First-principles data

CaCd₂Mg₂S₆Zn (space group Cm) by GGA-PBEsol (remark: without LO-TO splitting) → highest Γ-point phonon frequency 364 cm-1
ordered TiS₁.₅Se₀.₅, two-dimensional (2D) nanosheet by GGA-PBEsol (remark: doubtful) → work function φ 5.56 eV
Al₂GaInN₄ (space group Pm), uniaxial strain ε = +0.75% along [100] by GGA-PBEsol → longest N–neighbour distance in the first coordination sphere 2.159 Å, average Poisson strain -0.167 %
MoRhCo2 (space group P3m1) by GGA-PBEsol → atomic volume 12.5 Å³/atom
rutile TiO2 (space group P42/mnm), +2% uniaxial strain along [100], other dimensions held by GW (G0W0@PBE) → computed energy band gap 3.14 eV [observed: unstrained TiO2 (rutile, P42/mnm): band gap 3.0 eV (direct)]
Pt₃Sn₂Zn₃ (space group Pmm2), -1% equibiaxial strain in (010) by GGA-PBEsol → lattice parameter a 4.046 Å, lattice constant b 5.804 Å, lattice parameter c 5.686 Å, volumetric mass density 12.67 g/cm³, mean nearest-neighbour distance 2.635 Å, minimum first-shell coordination distance d_min of Sn 2.755 Å
AlGa₂N₂P (space group P3m1), +1.5% equibiaxial strain in (0001) by GGA-PBE → εzz (z normal to the (0001) plane) -0.815 %
awaruite (FeNi₃), -3% equibiaxial strain in (001) by GGA-PBE → net spin moment 1.18 Bohr magnetons per atom [observed: unstrained FeNi3 (Cu3Au type, Pm-3m): saturation moment per atom 1.2 μB (ordered, approximate)]
Al2B2N3P (space group Pmm2), at 1 GPa by HSE06@PBE → computed energy band gap 2.21 eV
ordered W₀.₅Mo₀.₅ (space group Cmme), -0.8% equibiaxial strain in (001) by SevenNet-0 (machine-learned potential) → lowest optical phonon frequency at Γ (imaginary shown as negative) 59.72 cm-1
Al₄Co₂CuPt (space group P1), uniaxial strain ε = +0.8% along [001] by r²SCAN → average DOS within approximately ±0.2 eV of the Fermi level 0.648 states/eV per atom, strain energy Es 0.499 meV atom⁻¹, stress along the uniaxial loading direction (positive for tension) 1.587 GPa
FK (space group Fm3̄m) by GGA-PBE → computed energy band gap 5.95 eV [observed: band gap 10.7 eV (rocksalt)]
Ga4N3As (space group R3m) by GGA-PBE → average DOS within approximately ±0.2 eV of the Fermi level 0.124 states/eV per atom
sinoite (N₂OSi₂), uniaxially strained by +2.4% along [010], zero transverse strain by GGA-PBE → mean nearest-neighbour distance 1.681 Å, minimum first-shell coordination distance d_min of N 1.739 Å, longest N–neighbour distance in the first coordination sphere 1.756 Å
In4TeSeS2 (space group P3m1) by PBE+D3(BJ) → atomic volume 29.0 Å³/atom
BrOV, two-dimensional (2D) nanosheet, biaxial in-plane strain ε = +0.75% by HSE → max. atomic spin moment ms 1.886 Bohr magnetons
HfSSe (space group P3m1) by PBE+D3(BJ) → Hill shear modulus 22.48 GPa, polycrystalline Young's modulus (Hill) 56.07 GPa, elastic tensor component C11 127.1 GPa, elastic tensor component C12 24.55 GPa, elastic tensor component C13 9.84 GPa
KB12Si (space group P4/mmm) by GGA-PBEsol → average DOS within approximately ±0.4 eV of the Fermi level 0.130 states/eV per atom
ordered Ga₀.₆Al₀.₄Sb (space group R3m) by GGA-PBE → lattice parameter a 4.401 Å, lattice parameter c 53.84 Å, volumetric mass density 4.810 g/cm³, mean nearest-neighbour distance 2.692 Å, minimum first-shell coordination distance d_min of Al 2.694 Å, longest Al–neighbour distance in the first coordination sphere 2.702 Å
CoLa₂P₂Se (space group P6̄m2) by LDA (remark: doubtful: it includes the strain energy of another functional's geometry) → formation energy per atom -0.60 eV/atom
Au₂CuInSn₄ (space group P2/m) by MACE-MPA-0 (machine-learned potential) (remark: without LO-TO splitting) → highest Γ-point phonon frequency 166 cm-1
cubic F₃RbZn, +1% equibiaxial strain in (110) by r²SCAN (remark: doubtful) → hole effective mass (harmonic mean over directions) 1.245 m_e
Sr2HfRuO6 (space group P4/mmm) by GGA-PBE → average DOS within approximately ±0.2 eV of the Fermi level 0.238 states/eV per atom, max. atomic spin moment ms 1.393 Bohr magnetons
MgO₆Sn₅ (space group P4mm), under 2 GPa by r²SCAN+D3(BJ) → volumetric change -5.785 %
As₂GeSTe₃ (space group Imm2), under 3 GPa by rSCAN → atomic volume 25.6 Å³/atom
Au₄Li (space group R3̄m) by PET-MAD-S 1.6 (machine-learned potential) → formation energy per atom -0.20 eV/atom
Ag2TaNbO6 (space group R3), +3.6% biaxial strain in the (0001) plane by GGA-PBE → average electron effective mass 0.90 m_e
Si₄TaTi₃ (space group Pmmm) by PET-OMat-S (machine-learned potential) → Hill shear modulus 52.48 GPa, polycrystalline Young's modulus (Hill) 140.0 GPa
GeSi3 (space group R3m), at 3 GPa by Tersoff (force field) (remark: without LO-TO splitting) → highest Γ-point phonon frequency 540 cm-1 [observed: Si0.75Ge0.25 (diamond-type random alloy, Fd-3m): highest zone-centre phonon 502 cm⁻¹ (film, 300 K, Raman scattering)]
MgAlPO5 (space group P21/c), +3.38% shear strain between [010] and [001] by GGA-PBEsol → computed energy band gap 5.07 eV
CrN (space group I4/mmm) by HSEsol → net spin moment 0.00 Bohr magnetons per atom
Heusler Ga₂IrLi, under biaxial strain of +3% in the (001) plane, other dimensions fixed by vdW-DF-C09 → average DOS within approximately ±0.2 eV of the Fermi level 0.430 states/eV per atom, average Fermi velocity 7.599 10⁵ m/s